Compound, Space group, Case, Method, Remark, Result, measured
InGaZnO4 (amorphous), -, "O atom (neighbours Ga at 1.83 Å (which has 4 O), In at 2.12 Å (5 O), In at 2.15 Å (5 O); 4.0 Å from the defect) at an O vacancy holding one H (charge +1; as H on metal; the missing O was bonded to 3 In; nearest metals In at 2.0 Å, In at 2.1 Å, In at 2.3 Å, Zn at 3.1 Å and In at 3.1 Å)", r2SCAN meta-GGA, such values missed their lab check; a learned potential made the glass, electric quadrupole coupling constant C_Q of the O-17 nucleus 5.27 MHz; asymmetry parameter of the nuclear quadrupole interaction 0.59, -
"unsaturated Si bond (backing atoms Ge, Ge, O) in the vicinity of the boundary between HfO2/SiO2 and Si0.75Ge0.25(001) constrained to the Si in-plane lattice parameter", -, "0.4 Å into the Si0.75Ge0.25 from interface 4, the lower (001) face of Si0.75Ge0.25 against SiO2, total charge 0, reaction: Si-H + H2O → Si-OH + H2", HISS, "one path at one site in one model; more than one step, with one saddle converged; the products have a lower arrangement; not checked against measurements", reverse barrier 1.58 eV, -
c-In2O3, -, "aluminum on the indium site (Al_In), charge +1, spin 1/2, on the In site with 6 O at a mean 2.19 Å, about C2 symmetry, nucleus: In with 5 O at 2.11 to 2.19 Å, 2.53 Å from the atom with the most spin, mean of 2 alike", r²SCAN on HSE06 geometries, -, e²Qq/h of ¹¹⁵In -128 MHz; Voronoi spin population of the atom 0.001 electrons, -
"Ru(0001), with a quarter layer of O in hcp hollows (2×2)", -, "Br atom (bonded to Hf, and to Ru of the surface) of intact adsorbed HfBr4, coverage 0.99 per nm²", RPBE ΔSCF on r²SCAN+rVV10 geometries, "its lab check passed, but had no case like this; partly dissociated, with a bond stretched by over 18%; a bond of the surface opens", "Br 3d5/2 BE (vs. E_F, one-point calibration to experiment) 69.09 eV", -
"restructured, hydroxylated h-La2O3(0001) surface bearing OH, after uptake of 1.7 HF molecules per nm²", -, 1.20 nm² cell, r²SCAN+rVV10, "a rebuilt layer, which a real surface needn't reach", HOMO level of the slab's upper half relative to vacuum -4.98 eV; vacuum-referenced CBM projected on the upper half of the slab -0.90 eV, -
free pair of neutral zinc and xenon atoms, -, "lowest electronic state found, positive if the Xe end is positive", scalar-relativistic r²SCAN, -, dipole moment μ at an interatomic distance of 1.3 Å 4.84 D; dipole moment μ at an interatomic distance of 1.4 Å 5.06 D; dipole moment μ at an interatomic distance of 1.5 Å 5.19 D; dipole moment μ at an interatomic distance of 1.6 Å 5.24 D; dipole moment μ at an interatomic distance of 1.8 Å 5.09 D; dipole moment μ at an interatomic distance of 2 Å 4.64 D, -
amorphous Ga-Zn oxide (Ga:Zn = 1:5), -, "O atom (bonded to 1 Ga and 3 Zn at 1.90 to 2.16 Å), defect-free, quenched sample 2", LAK on r²SCAN geometries, such values missed their lab check; a learned potential made the glass, electric quadrupole coupling constant C_Q of the O-17 nucleus -2.76 MHz, -
β-Si3N4, P63/m, -, optB88-vdW//rev-vdW-DF2, not checked against measurements; has imaginary modes, heat of formation -1.21 eV/atom, "formation enthalpy = -828 kJ/mol, or -1.226 eV/atom (powder, 298.15 K, fluorine combustion calorimetry)"
F-terminated α-Al2O3(0001) (10.2 F/nm²), -, "reaction AlBr* + F* + HBr(g) → AlBr2* + HF(g) at a top Al atom (originally bonded to 3 F and 3 O), in a rebuilt form of the surface, 1.37 nm² cell", ωB97M-V//r²SCAN+rVV10, "not checked against measurements; the starting site has a lower form; the surface has many rebuilt forms, and lower ones may exist", reaction energy of the ligand uptake step 0.30 eV, -
one Cu atom on a free-standing 1H-TaS2 sheet with an O impurity on one S site of the upper surface, -, -, r²SCAN+rVV10 on rev-vdW-DF2 geometries, "this method missed its lab check; noisy, as this method makes the sheet falsely magnetic", "E_ads at the most favorable site, referenced to the isolated atom, positive for binding 3.41 eV; ΔE_TS for atom permeation, referenced to the gas-phase atom -0.48 eV; relative energy of the deepest site (zero: adatom on pristine sheet) -0.17 eV; saddle-point energy for permeation through the sheet, relative to an adatom on the pristine sheet 2.76 eV", -
substitutional N at the O site in a-InGaZnO with In:Ga:Zn = 1:1:2, -, "at an O site originally bonded to Ga at 1.92 Å, Zn at 1.94 Å, Zn at 2.03 Å, In at 2.20 Å", r2SCAN meta-GGA, "a learned potential made the glass; not checked against measurements, and a related check on crystals missed; a single hole may be bound too weakly; one site in one model", effective electron–electron correlation energy U 0.27 eV, -
monoclinic CaPtSi, "P21/c, No. 14", "r2SCAN structure, axes b < a < c", LAK + Boltzmann transport with a constant mean free path, the same calculation in r2SCAN missed its lab check; a component's sign depends on the scattering that is assumed, "orientation-averaged normal Hall coefficient at 295 K (low field, negative for n-type conduction) 2.77 ×10⁻¹⁰ m³/C", -
a-In–Ga–Zn–O with cation ratio In:Ga:Zn = 5:1:6, -, "O atom (bonded to 1 In and 3 Zn; 3.08 Å from the defect) at an O vacancy (charge 0; the missing O was bonded to 4 In; nearest metals In at 1.5 Å, In at 2.1 Å, In at 2.2 Å, In at 2.6 Å and Zn at 3.7 Å)", r2SCAN meta-GGA, such values missed their lab check; a learned potential made the glass, electric quadrupole coupling constant C_Q of the O-17 nucleus -2.21 MHz; asymmetry parameter of the nuclear quadrupole interaction 0.07, -
gaseous GaBr2⁺, -, "singlet, cation of: gallium dibromide", ωB97X-D3(BJ), -, charge on the Ga atom from Hirshfeld population analysis (HPA) 0.76 e; Hirshfeld net atomic charge on each bromine 0.12 e, -
cleavage of the Ge–H bond in the GeH(SiH3)F–H cluster model of SiGe by HF2⁻ in aqueous solution, -, "3 further explicit waters, etchant at 1 mol/L, an alternative to the lowest path found, direct path with no adduct", LC-ωPBE-D3(BJ)/SMD//B3LYP-D4, this method missed its lab check; ωB97M-V's barriers for Ge and SiGe are far above those from measured etch rates, Δ‡G at 25 °C (greatest increase from the reactants or any preceding local minimum) 126.7 kJ/mol, -
reaction Ni(tmeda)Cl2(g) + 3 SiH2Cl2(g) → NiSi2(s) + tmeda(g) + SiCl2(g) + 6 HCl(g), -, tmeda: tetramethylethylenediamine, ωB97M-V with measured sublimation enthalpies and rev-vdW-DF2's formation energy of the solid, this method missed its lab check, heat of reaction at 298 K (ΔH) 4.47 eV, -